Simulation summary

At the DFT-HSE06 level, CdMgS2 (Pmc21, #26) shows a calculated band gap of 3.27 eV.
At the AM05 level, AgPtK5O2 (P4/mmm, #123) shows an elastic constant C33 of 73.91 GPa, an elastic constant C44 of 7.50 GPa, a Poisson's ratio (Hill average) of 0.286, a longitudinal speed of sound in a polycrystal of 3.499 km/s, a transverse speed of sound in a polycrystal of 1.917 km/s and an elastic Debye temperature of 208.5 K.
According to DFT-PBEsol, CrB-type VB (Cmcm) has a volume of 8.9 Å³ per atom. In the lab, it shows a volume of 9.43 Å³/atom (diffraction).
According to PET-OMat-S (machine-learned potential), Ta2AsP (Imm2, #44) (Imm2 ordered phase, 17% dissimilar pairs) has a formation energy of -0.71 eV per atom.
According to rev-vdW-DF2, PdNa2Cl6 (R-3, #148) has a bulk modulus of 17 GPa.
At the DFT-r2SCAN level, PbTi2LiO6 (C2/c, #15) shows a formation energy of -2.57 eV per atom.
At the r²SCAN+D3(BJ) level, AlCd2AgSe4 (Fmm2, #42) shows a calculated band gap of 1.29 eV.
At the MACE-MPA-0 (machine-learned potential) level, Ag2Mn2AsS6 (C2/c, #15) (remark: doubtful: the cells may differ in a second way, such as a distortion that only some of them made, so their differences needn't come from the stated change) shows an energy relative to the C2/m order with 67% unlike pairs of 7.071 meV/atom.
At the SCAN+rVV10 level, BaMgGa4 (P6/mmm) shows a calculated band gap of 0.00 eV.
According to DFT-r2SCAN, YMn3Ni2 (P6/mmm) (remark: not the ground state) has a density of states within about 0.2 eV of the Fermi level of 0.503 states/eV per atom, a spin polarisation near the Fermi level of -38.18 % and a largest spin moment on one atom of 3.430 μB.
According to DFT-HSE06, cubic In2Ge2O7 has a volume of 10.5 Å³ per atom. When In2Ge2O7 (C2/m) is measured, the volume is 12.73 Å³/atom (300 K, diffraction).
According to DFT-PBEsol, Ag15P4S16Cl3 (I-43d, #220) ((110) in-plane biaxial strain of +1.5%) (remark: doubtful: the cells may differ in a second way, such as a distortion that only some of them made, so their differences needn't come from the stated change) has an energy relative to the unstrained cell of -1.026 meV/atom and a mean in-plane stress, positive in tension of 0.565 GPa.
At the DFT-r2SCAN level, Co6Al5Ga3 (Pm) (Pm order with 75% unlike pairs) shows a density of states within about 0.4 eV of the Fermi level of 0.667 states/eV per atom.
At the DFT-PBEsol level, Cu4InSn2Sb (Pmm2) shows a lowest optical phonon at the zone centre (negative if imaginary) of 47.72 cm⁻¹.
According to r²SCAN+rVV10, Pb5Se2I6 (C2/m) has an electron effective mass of 0.45 electron masses.
At the PBEsol+D3(BJ) level, BaLaS2Br (P4/nmm) shows a calculated band gap of 0.00 eV.